DFT results

When an atomically thin sheet of SnSTe is calculated with revPBE+SOC, the density of states within about 0.2 eV of the Fermi energy is 0.673 states/eV per atom. We ran GFN1-xTB (tight binding) on ordered In0.25Ga0.625Al0.125P in P3m1 (uniaxial strain ε = +2% along [1-100]) and found that its mean atomic volume is 23.3 Å3/atom. When defect chalcopyrite cadmium gallium selenide in I-4 (-1.5% (001) biaxial strain, out-of-plane dimension fixed) is calculated with PBE, the electron band mass is 0.14 m_0. Experiment gives unstrained CdGa2Se4 (I-4) an electron mass of 0.14 m_e (single crystal, 13 K, analysis of measured exciton spectra). We ran PBE+D2 on InGaPSb in P3m1 (+1.6% biaxial strain in the (0001) plane) and found that its density of states within about 0.2 eV of the Fermi energy is 0.155 states/eV per atom and its average vF is 3.324 10⁵ m/s.